DFT results

dichromium boride in I4/mcm was studied in r2SCAN-L, where its volume per atom equals 9.2 Å³ per atom. When it is measured, the volume is 9.67 Å³/atom (diffraction). Within DFT-HSE06, the (010) surface plane of Cs₂SrSn₂Se₄ in C2/m (6.3 Å film) (remark: doubtful: the cells may differ in a second way, such as a distortion that only some of them made, so their differences needn't come from the stated change) is found to have an ionization potential (IP) of 4.71 eV. Substitutional aluminum on the tin site (AlSn) in SnWO₅ in C2 (1 in 4) was studied in optB86b-vdW (remark: doubtful: it includes the strain energy of another functional's geometry), where its energy of substitution equals -1.50 eV. A neutral lanthanum vacancy defect (VLa) in LaRh₂P₂ in P3₂21 (30-atom cell, from the pure elements) was studied in PET-MAD-S 1.6 (machine-learned potential), where its ΔEf equals 3.97 eV. A neutral molybdenum vacancy defect (VMo) (next to 7 Nb and 1 Ti) in TiNb₅Mo₆ in Immm (24-atom cell, from the pure elements) was studied in r2SCAN+rVV10, where its ΔEf equals 3.09 eV. Within DFT-HSE06, Mo₅Cr₃N₈ in P3m1 is found to have a heat of formation of -0.22 eV atom⁻¹. Within DFT-HSE06, neutral hydrogen in an interstitial position (Hᵢ) in TaAu₄ in C2/m (30-atom cell, Au-rich) (remark: doubtful: it includes the strain energy of another functional's geometry) is found to have a ΔEf of 0.86 eV. A (010)-oriented film of Pt₅In (about 8 Å thick ({110} on the underlying cubic axes), with Rh for the outermost Pt) was studied in DFT-r2SCAN, where its density of states within about 0.2 eV of the Fermi energy equals 0.868 states/eV per atom, its spin polarization near the Fermi level equals -11.55 % and its largest on-site spin moment equals 0.880 Bohr magnetons. Substitutional palladium on the nickel site (PdNi) in half-Heusler NiMnSb in F-43m (1 in 8) was studied in DFT-PBEsol, where its energy of substitution equals 0.01 eV. Within HISS, Cd₂HgSSe₂ in P3m1 is found to have a calculated bandgap of 1.21 eV. BaCa₂MgSi₂O₈ in P-3 was studied in rigid-ion Morse (force field), where its volume per atom equals 12.7 Å³ per atom. As measured, it has a volume of 12.38 Å³/atom (diffraction). Within DFT-r2SCAN, a neutral gold vacancy defect (VAu) in BaPtAuAs₂ in P4/nmm (30-atom cell, from the pure elements) is found to have a ΔEf of 0.16 eV. Al substituting for Sn (site 2 of 3) in AuCu2Sn3 in P-3m1 (1 in 18) was studied in SG4, where its density of states within about 0.4 eV of the Fermi energy equals 0.333 states/eV per atom. Si substituting for As (next to 3 Al and 1 B) in AlB2As3 in P3m1 (1 in 27) was studied in DFT-r2SCAN, where its lattice parameter a equals 3.563 Å, its cell parameter along the c axis equals 9.026 Å, its average distance from the dopant site to its 4 nearest neighbors equals 2.232 Å and its ΔV_atom/V_atom equals -0.510 %. Within DFT-PBEsol, substitutional zinc on the iron site (ZnFe) in Nb₆FeSn in Pm-3 (1 in 4) is found to have a lattice parameter a of 5.155 Å, an average distance from the dopant site to its 12 nearest neighbors of 2.902 Å and a ΔV_atom/V_atom of 0.811 %. WMoRu6 in P-3m1 was studied in PET-OMAD-S (machine-learned potential), where its elastic tensor component C44 equals 127.5 GPa, its ν (Hill average) equals 0.299, its longitudinal sound velocity vl (polycrystalline) equals 6.074 km s⁻¹, its transverse acoustic velocity vT in polycrystalline form equals 3.252 km s⁻¹ and its Debye temperature derived from elastic moduli equals 450.7 K. Within TASK, PbCaTe₂ in P4/mmm is found to have a calculated bandgap of 1.84 eV. Within HISS+SOC, the (11-20) surface of In2Ga2PSb3 in P3m1 (10.8 Å film) is found to have an ionization potential (IP) of 5.11 eV. Within DFT-r2SCAN, the (10-11) surface of Sc4Ir2Pt in R-3m (3.8 Å film) is found to have a calculated bandgap of 0.00 eV. SnNi₂SeS₂ in C2/m was studied in DFT-PBEsol, where its density of states within about 0.4 eV of the Fermi energy equals 0.539 states/eV per atom, its G_Hill equals 29.89 GPa, its modulus of elasticity (Hill average) equals 78.36 GPa, its largest normal-mode wavenumber at the simulation cell's Brillouin-zone center equals 347.7 1/cm, its mixing energy relative to SnNi₂Se₃ and SnNi₂S₃ in the P-3m1 structure equals 2.843 meV per atom and its ν (Hill average) equals 0.311. Substitutional nickel on the zinc site (NiZn) (5-fold site) in Ca₃Cu₃Zn₈ in C2/m (1 in 16) was studied in DFT-HSE06, where its density of states within about 0.4 eV of the Fermi energy equals 0.356 states/eV per atom. Within v2-sregTM, substitutional bismuth on the cadmium site (BiCd) (site 2 of 3) in cadmium oxide in R3m (1 in 21) is found to have a calculated widest gap in the density of states around EF of 0.588 eV and a calculated gap between the highest occupied and lowest unoccupied levels of 0.000 eV. In the lab, undoped CdO (Fm-3m) shows an optical gap of 2.5 eV (direct). Within DFT-r2SCAN, Na₂ZnCuF₆ in Amm2 is found to have a magnetic moment of 0.10 μB per atom. Within MACE-MPA-0 (machine-learned potential), a neutral niobium vacancy defect (VNb) in TiNbO₄ in Pmma (24-atom cell, from the pure elements) is found to have a ΔEf of 4.26 eV.